First-principles data

We ran LDA on ZnCd$_{2}$Hg$_{3}$S$_{3}$Te$_{3}$ (Cm, No. 8) (+0.5% biaxial strain in the (001) plane) and found that its V/N is 28.1 Å³ per atom.
When Zn$_{3}$S$_{2}$Se (Cc, No. 9) is calculated with PET-OMat-S (machine-learned potential), the V/N is 21.3 Å³ per atom.
We ran GGA-PBEsol on ordered Mg$_{2}$Ge$_{0.5}$Si$_{0.5}$O$_{4}$ (P3m1, No. 156) (+0.8% uniaxial strain along [0001]) and found that its V/N is 10.8 Å³ per atom.
When GaAlNAs (P3m1, No. 156) is calculated with GGA-PBE, the V/N is 16.6 Å³ per atom.
We ran GGA-PBEsol on ordered Ga$_{1.5}$Al$_{0.5}$O$_{3}$ (Cm, No. 8) (+2% uniaxial strain along [010]) and found that its V/N is 10.3 Å³ per atom.
We ran MACE-MPA-0 (machine-learned potential) on rock-salt TiC (Fm-3m) (at 5 GPa) and found that its V/N is 10.0 Å³ per atom. Experiment gives TiC (Fm-3m) at ambient pressure a volume of 10.13 Å³/atom (diffraction).
We ran PET-OMat-S (machine-learned potential) on ordered Ga$_{0.25}$Sc$_{0.75}$N (Imma, No. 74) and found that its V/N is 11.2 Å³ per atom.
We ran GGA-PBE on Mn6SnGeC2 (P4/mmm) (+1% uniaxial strain along [001]) and found that its V/N is 11.5 Å³ per atom.
When cesium bismuth vanadium chloride (Cs$_{4}$BiVCl$_{12}$) (R-3m, No. 166) is calculated with GGA-PBE, the V/N is 34.4 Å³ per atom.
When palladium niobium selenide (Pd$_{3}$Nb$_{2}$Se$_{8}$) (Pbam, No. 55) (at 6 GPa) is calculated with SevenNet-0 (machine-learned potential), the V/N is 20.3 Å³ per atom.
When SnSb$_{2}$Te$_{4}$ (I-4m2, No. 119) is calculated with GGA-PBEsol, the V/N is 32.3 Å³ per atom. Experimentally, SnSb2Te4 (R-3m) has a volume of 31.94 Å³/atom (diffraction).
We ran PBE+D3(BJ) on ordered In$_{0.5}$Ga$_{0.5}$Se$_{0.5}$Te$_{0.5}$ (R3m, No. 160) and found that its V/N is 29.6 Å³ per atom.
When ordered Cd$_{0.5}$Zn$_{0.5}$Se (P6$_{3}$mc, No. 186) (+3% biaxial strain in the (0001) plane) is calculated with Stillinger-Weber (force field), the V/N is 26.0 Å³ per atom.
We ran PET-OMAD-S (machine-learned potential) on ordered Ga$_{0.5}$In$_{0.5}$As$_{0.5}$Sb$_{0.5}$ (C2/m, No. 12) and found that its V/N is 22.5 Å³ per atom.
We ran r²SCAN on CoPdSbAs (Pmm2, No. 25) and found that its V/N is 17.0 Å³ per atom.
When ordered Ge$_{0.875}$Sn$_{0.125}$ (Cm, No. 8) is calculated with MACE-MPA-0 (machine-learned potential), the V/N is 24.9 Å³ per atom.
When titanium zirconium molybdenum silicide (Ti$_{2}$ZrMoSi$_{4}$) (Pm, No. 6) is calculated with MACE-MPA-0 (machine-learned potential), the V/N is 15.3 Å³ per atom.
We ran r²SCAN on LaB$_{3}$C$_{3}$ (R3m, No. 160) and found that its V/N is 10.0 Å³ per atom.
When ordered Ge$_{0.625}$Si$_{0.375}$ (Cm, No. 8) (+3% biaxial strain in the (001) plane) is calculated with GGA-PBEsol, the V/N is 22.7 Å³ per atom.
When TaNb2PO10 (Pm) is calculated with r²SCAN, the V/N is 13.1 Å³ per atom.
We ran GFN1-xTB (tight binding) on CGeSi$_{14}$ (P-42m, No. 111) and found that its V/N is 20.5 Å³ per atom.
When Ga2AlN3 (R3) is calculated with PET-OMat-S+D3(BJ) (machine-learned potential), the V/N is 11.1 Å³ per atom.
When ordered ZrSi$_{1.5}$Ge$_{0.5}$C$_{2}$ (R3m, No. 160) is calculated with rev-vdW-DF2, the V/N is 13.8 Å³ per atom.
When ordered Zr$_{0.25}$Ti$_{0.75}$Si$_{0.5}$Ge$_{0.5}$ (Pm, No. 6) (-1% biaxial strain in the (001) plane) is calculated with PET-OMat-S (machine-learned potential), the V/N is 16.2 Å³ per atom.